Simulation summary

Formula & Space group & Case & Functional & Remark & Result & measured \\
\hline
trigonal Na2 O1 S1 & #157 & - & MACE-MPA-0 (machine-learned potential) & - & formation enthalpy -1.1 eV atom⁻¹ & - \\
MoCo2Al & P4/mmm & - & PBE & - & c$_{13}$ 153.7 GPa; c$_{33}$ 322.6 GPa; c$_{44}$ 164.4 GPa; intraband plasma frequency ω$_{p}$ (isotropic average) 4.541 eV; Drude ħω_p (ab-plane component) 4.692 eV; intraband plasma energy for polarisation parallel to the c axis 4.225 eV & - \\
rhombohedral N7 Ta1 W6 & #148 & - & optB88-vdW & doubtful: it includes the strain energy of another functional's geometry & formation enthalpy -0.4 eV atom⁻¹ & - \\
rhombohedral Li2 Nb1 O6 Ta1 & #148 & +1.5% [0001] uniaxial strain & HSE06@PBE & - & theoretical minimum direct band gap 4.828 eV & - \\
orthorhombic Ca3 Si8 Sr1 & #21 & -3.6% [010] uniaxial strain & PBEsol & doubtful & strain energy per atom 12.33 meV atom⁻¹ & - \\
orthorhombic Mg3 Se1 Te2 & #44 & - & PBEsol & without LO-TO splitting & ω$_{max}$(Γ) 281 cm⁻¹ & - \\
orthorhombic F4 Mn1 Ni1 & #65 & biaxial ε$_{∥}$ = +2%, (001) plane & revPBE & doubtful: it includes the strain energy of another functional's geometry & strain energy per atom -10.44 meV atom⁻¹ & - \\
trigonal Mg3 S2 Se1 & #156 & - & rSCAN & - & formation enthalpy -1.6 eV atom⁻¹ & - \\
InBPAs & P3m1 & - & LDA & - & formation enthalpy 0.1 eV atom⁻¹ & - \\
Mg2CdZnO4 & P4/mmm & - & PBEsol & - & lattice parameter along the a axis 4.400 angstrom; c 4.402 angstrom; volumetric mass density 5.658 g/cm^3; nearest-neighbor distance averaged over all atoms 2.200 angstrom; shortest bond length from Mg to its first coordination sphere 2.200 angstrom; maximum first-shell bond length around magnesium 2.201 angstrom & - \\
hexagonal Ca1 Pd5 & #191 & biaxial ε$_{∥}$ = +0.8%, (0001) plane & PBEsol & without LO-TO splitting & ω$_{max}$(Γ) 271 cm⁻¹ & - \\
monoclinic As1 Ga4 P3 & #8 & -1.5% [010] uniaxial strain & PBE & - & V/N 21 Å^3/atom & - \\
Ti2WMoSi4 & Pmm2 & - & MACE-MPA-0 (machine-learned potential) & doubtful: it relaxed to a cell whose proportions differ from the given one's by over 8%; without LO-TO splitting & ω$_{max}$(Γ) 340 cm⁻¹ & - \\
orthorhombic Nb1 P2 Ta1 & #44 & - & PET-OMat-S (machine-learned potential) & - & G$_{H}$ 111.5 GPa; E$_{VRH}$ 281.5 GPa; ν$_{VRH}$ 0.262; isotropic aggregate V$_{P}$ 6.310 km s⁻¹; aggregate shear-wave velocity V$_{S}$ 3.583 km s⁻¹; elastic Debye temperature θ$_{D}$ 470.2 K & - \\
Fe9PtNi2 & P4/mmm & at 15 GPa & PBEsol & - & volumetric change -6.417 % & - \\
Be3ZnO4 & Amm2 & +1.2% shear strain between [001] and [010] & HSE06 & - & theoretical minimum direct band gap 5.531 eV & - \\
NiSi2 & Fm-3m & - & r²SCAN & - & incompressibility 164 GPa & - \\
orthorhombic C1 Hf2 N1 & #59 & biaxial ε$_{∥}$ = -1.6%, (100) plane & optB88-vdW & - & average DOS within approximately ±0.2 eV of the Fermi level 0.190 states/eV per atom; strain energy per atom 11.60 meV atom⁻¹; mean in-plane stress σ$_{∥}$ (positive = tensile) -9.843 GPa & - \\
Ti3Zn & Pm-3m & - & PBEsol & - & V/N 16 Å^3/atom & - \\
gamma-nickel & - & - & PBEsol & - & max. atomic spin moment m$_{s}$ 0.591 μB & ordered moment 0.62 μB (for Ni, neutron scattering) \\
cubic perovskite potassium niobate & - & - & PBEsol & - & ν$_{VRH}$ 0.239; isotropic aggregate V$_{P}$ 8.627 km s⁻¹; aggregate shear-wave velocity V$_{S}$ 5.050 km s⁻¹; elastic Debye temperature θ$_{D}$ 715.2 K & - \\
trigonal Cd2 Hg1 S4 Zn1 & #156 & - & PBE & - & V/N 25 Å^3/atom & - \\
Ni2Ge & P63/mmc & - & PBEsol & - & volumetric mass density 9.220 g/cm^3; nearest-neighbor distance averaged over all atoms 2.364 angstrom; lattice parameter along the a axis 3.972 angstrom; c 5.010 angstrom; mean first-shell distance ⟨R⟩ for the Ni site 2.544 angstrom & a = 3.95, c = 5.04 Å (NiAs type) \\
delta-vanadium nitride & - & - & r²SCAN & - & incompressibility 336 GPa & VN (B1, Fm-3m): bulk modulus 268 GPa (film on MgO substrate) \\
orthorhombic O6 Ti1 Zr2 & #71 & at a pressure of 3 GPa & MACE-MPA-0 (machine-learned potential) & without LO-TO splitting & ω$_{max}$(Γ) 642 cm⁻¹ & - \\
monoclinic Mg1 O2 Zn1 & #6 & - & revPBE+D3(BJ) & doubtful: it includes the strain energy of another functional's geometry & formation enthalpy -2.0 eV atom⁻¹ & - \\
In4Se3S & P3m1 & - & MACE-MPA-0+D3(BJ) (machine-learned potential) & - & V/N 29 Å^3/atom & - \\
zincblende aluminum arsenide & #216 & [001]–[110] shear strain: +3% & GW (G₀W₀@PBE) & - & theoretical band gap E$_{g}$ 1.9 eV & unstrained AlAs (F-43m): band gap 2.2 eV (298 K) \\
Ge1 Se4 Sn1 & - & sheet, in-plane ε$_{xx}$ = ε$_{yy}$ = +2.4% & PBE & doubtful & electron effective mass m* 0.34 m_e & - \\
TiV3O8 & P2/m & - & PET-OMat-S (machine-learned potential) & - & V/N 10 Å^3/atom & - \\
CaCu5-type YCo$_{5}$ & - & - & PBEsol & - & net magnetic moment μ 1.2 Bohr magnetons per atom & saturation moment per atom 1.35 μB \\
HfZr3S8 & R-3m & - & MACE-MPA-0 (machine-learned potential) & - & V/N 18 Å^3/atom & - \\